Simulation summary

We ran Stillinger-Weber (force field) on ordered Cd₀.₅Zn₀.₅Se₀.₅Te₀.₅ in R3m and found that its average volume per atom is 27.8 Å^3/atom. When LaLuAl2O6 in P-3m1 is calculated with MACE-MPA-0 (machine-learned potential), the average volume per atom is 12.5 Å^3/atom. We ran LDA on Ge3SiC2 in P3m1 and found that its average volume per atom is 15.0 Å^3/atom. We ran SevenNet-0+D3(BJ) (machine-learned potential) on pilsenite (Bi4Te3) in R-3m (+1.5% biaxial strain in the (0001) plane) and found that its average volume per atom is 34.0 Å^3/atom. Measurements on unstrained Bi4Te3 (R-3m) find a volume of 34.22 Å³/atom (diffraction). We ran r2SCAN+rVV10 on 2H-tungsten disulphide in P6₃/mmc and found that its average volume per atom is 18.1 Å^3/atom. Experiment gives it a volume of 17.68 Å³/atom (diffraction). We ran r2SCAN on Hf₂V₂CN₃ in C2/m (+2% biaxial strain in the (100) plane) and found that its average volume per atom is 10.7 Å^3/atom. We ran LDA on VCuCl₂F in P2/m (remark: not the ground state) and found that its average volume per atom is 16.4 Å^3/atom. When ordered InSe₀.₁₂₅S₀.₅Te₀.₃₇₅ in Cmm2 (+1.5% uniaxial strain along [001]) is calculated with PET-MAD-S 1.6 (machine-learned potential), the average volume per atom is 29.2 Å^3/atom. We ran PBE on LiAgTa₂O₆ in R3 (-1% biaxial strain in the (0001) plane) and found that its average volume per atom is 11.7 Å^3/atom. We ran r2SCAN+rVV10 on cuprous iodide-V (-1% uniaxial strain along [110]) and found that its average volume per atom is 26.2 Å^3/atom. Experiment gives unstrained CuI (F-43m) a volume of 27.74 Å³/atom (diffraction). When Mo₂TiN₃ in P6̄m2 is calculated with PBEsol, the average volume per atom is 9.7 Å^3/atom. When Hf₂Fe₃Ge in P6₃/mmc is calculated with PBE, the average volume per atom is 14.5 Å^3/atom. When Ru₃NiSi₄ in Pm (-3.6% biaxial strain in the (100) plane) is calculated with PBEsol, the average volume per atom is 12.4 Å^3/atom. When orthorhombic lanthanum tantalate (-1.5% biaxial strain in the (001) plane) is calculated with PET-MAD-S 1.6 (machine-learned potential), the average volume per atom is 13.4 Å^3/atom. When unstrained LaTaO4 (Cmc21) is measured, the volume is 13.61 Å³/atom (diffraction). When ZnAl₂GeO₆ in P6̄m2 is calculated with LDA, the average volume per atom is 10.0 Å^3/atom. We ran PBEsol on RuNiSi₄ in R3̄m and found that its average volume per atom is 13.9 Å^3/atom. We ran SevenNet-l3i5 (machine-learned potential) on Cd₂MgSSe₂ in I4̄m2 and found that its average volume per atom is 27.7 Å^3/atom. We ran PET-MAD-S 1.6 (machine-learned potential) on marcasite-type ruthenium diphosphide and found that its average volume per atom is 14.6 Å^3/atom. Experiment gives it a volume of 14.42 Å³/atom (diffraction). We ran PBEsol on ordered W₀.₅Mo₀.₅Si₂ in C2/m (-1.5% biaxial strain in the (001) plane) and found that its average volume per atom is 13.0 Å^3/atom. When LaAg₂Al₃ in P6/mmm is calculated with MACE-MPA-0 (machine-learned potential), the average volume per atom is 20.0 Å^3/atom. When NiAs-type titanium arsenide (+1.6% biaxial strain in the (0001) plane) is calculated with PET-MAD-S 1.6 (machine-learned potential), the average volume per atom is 18.1 Å^3/atom. We ran EAM (force field) on Ni9Pt2Pd in P4/mmm and found that its average volume per atom is 11.6 Å^3/atom. When NbSF₂ in P4/mmm (-4.5% biaxial strain in the (001) plane) is calculated with SevenNet-l3i5 (machine-learned potential), the average volume per atom is 18.6 Å^3/atom. We ran PBEsol on zinc-blende ZnSe in F-43m and found that its average volume per atom is 22.3 Å^3/atom. Experimentally, ZnSe (F-43m) has a volume of 22.55 Å³/atom (diffraction). When wurtzite Si₀.₅Ge₀.₅ in P6₃mc (+0.8% biaxial strain in the (10-10) plane) is calculated with PBE, the average volume per atom is 22.4 Å^3/atom. We ran PBEsol on Ga8P7As in R3 (-1% biaxial strain in the (0001) plane) and found that its average volume per atom is 18.4 Å^3/atom. We ran PBE on KAg₂AsO₄ in I4̄2m and found that its average volume per atom is 16.2 Å^3/atom. Experiment gives it a volume of 15.42 Å³/atom (293 K, diffraction). We ran r2SCAN+D3(BJ)-ATM on ordered MoS₀.₅Se₁.₅ in P3m1 and found that its average volume per atom is 20.1 Å^3/atom. When Ti₃VSi₄ in Pmmm (-1.2% uniaxial strain along [100]) is calculated with PBEsol, the average volume per atom is 13.7 Å^3/atom. We ran PBEsol on aluminium tantalate in Cmmm (at 6 GPa) and found that its average volume per atom is 10.1 Å^3/atom. Experimentally, AlTaO4 (C2/m) at ambient pressure has a volume of 11.73 Å³/atom (diffraction). When ZnGaAlO4 in Imma (-1.2% biaxial strain in the (001) plane) is calculated with SevenNet-l3i5 (machine-learned potential), the average volume per atom is 10.2 Å^3/atom. When Sc2Ge2S5 in P-3m1 is calculated with LDA, the average volume per atom is 19.4 Å^3/atom.